NaAg2AlF6 (Fm-3m) | HSE06 | volume 12.8 Å³ per atom
BaNiCl6 (R-3m, no. 166) | r2SCAN | length of lattice vector a 9.295 Å | lattice constant c 7.827 Å | mass per unit volume 3.477 g cm⁻³ | average nearest-neighbor distance 2.352 Å | shortest Ba–neighbor distance in the first coordination shell 3.183 Å | maximum first-shell Ba–neighbour separation r_max 3.914 Å
UCu2Si2 (I4/mmm, no. 139) | HISS | net spin moment 0.07 μB per atom; vs measured: net moment = 0.35 μB/atom (at 2 K, by magnetisation measurements, on a single crystal)
LiH3NCl (P2_1, no. 4) | r²SCAN+D3(BJ) | average electron effective mass 0.52 m₀
Sr2NiAu (P63/mmc) | WC | volume 30.6 Å³ per atom
HfAu2 (I4/mmm, no. 139) | WC | volume 18.2 Å³ per atom
Ni4In3Sn2Sb (P3m1, no. 156) | vdW-DF-C09 | volume 18.6 Å³ per atom
BaY2Se3 (P-3m1, no. 164), ordered P-3m1 structure | PBEsol | density of states within about 0.4 eV of the Fermi energy 0.387 states/eV per atom
Pb3GeS3Se (R3m, no. 160), lattice fixed to that of Pb3SnS3Se | HSE06 | calculated Eg^dir 1.037 eV
Ag2ZnSiS2Se2 (C2, no. 5) | PBEsol | mh* (harmonic average over directions) 0.985 m₀
Ir7In (Fm-3m, no. 225) | HSE06 (remark: doubtful: it includes the strain energy of another functional's geometry) | E_form -0.03 eV per atom
Sc4Sb2PSe (P4/mmm, no. 123) | MS-PBEl | E_form -1.23 eV per atom
Pb4SnSe3Te2 (R3m), -1.5% biaxial strain in the (11-20) plane | r2SCAN | lattice constant c 53.65 Å | mass per unit volume 7.836 g cm⁻³ | average nearest-neighbor distance 3.076 Å | shortest Sn–neighbor distance in the first coordination shell 2.989 Å | maximum first-shell Sn–neighbour separation r_max 3.054 Å | strain component in the direction normal to (11-20) 1.087 %
YIr2In (P6_3/mmc, no. 194) | PBEsol | density of states within about 0.2 eV of the Fermi energy 1.187 states/eV per atom
ordered Hf2Te0.5S0.5 (P-6m2, no. 187), P-6m2 configuration, 0% heteroatomic pairs | r2SCAN | length of lattice vector a 3.463 Å | lattice constant c 12.33 Å | mass per unit volume 11.32 g cm⁻³ | average nearest-neighbor distance 2.786 Å
urea (CH4N2O) (P-42_1m, no. 113), under an applied pressure of 6 GPa | HSE06+D3 (remark: without LO-TO splitting) | highest Γ-point phonon frequency 3638 1/cm; vs measured: CH4N2O (P-421m): highest zone-centre phonon = 3453 cm⁻¹ (film, FTIR transmission)
Ge4SiC (P3m1, no. 156), -3% (0001) biaxial strain, out-of-plane dimension fixed | PBEsol | calculated E_gap 0.00 eV
BaPd2Ga (R-3m, no. 166), -1.5% (0001) biaxial strain, out-of-plane dimension fixed | r2SCAN (remark: doubtful) | shortest Ba–neighbor distance in the first coordination shell 3.332 Å
ZrFeOs2B2 (Cmmm, no. 65), UUD spin structure | r2SCAN | net spin moment 0.13 μB per atom
Mg2GdPt9 (R-3m), on the lattice of Mg2GdNi9 | HSE06 | calculated E_gap 0.00 eV
RaIrPdSe6 (P-6m2) | PBEsol | density of states within about 0.2 eV of the Fermi energy 0.564 states/eV per atom
zeta-Ta4C3 (R-3m) | mBEEF | calculated E_gap 0.00 eV
Fe2Rh3Pt2 (C2/m, no. 12) | PBEsol (remark: not the ground state) | E_form -0.08 eV per atom
SrMg2Au2Al2 (R-3m, no. 166) | PET-MAD-S 1.6 (machine-learned potential) | E_form -0.50 eV per atom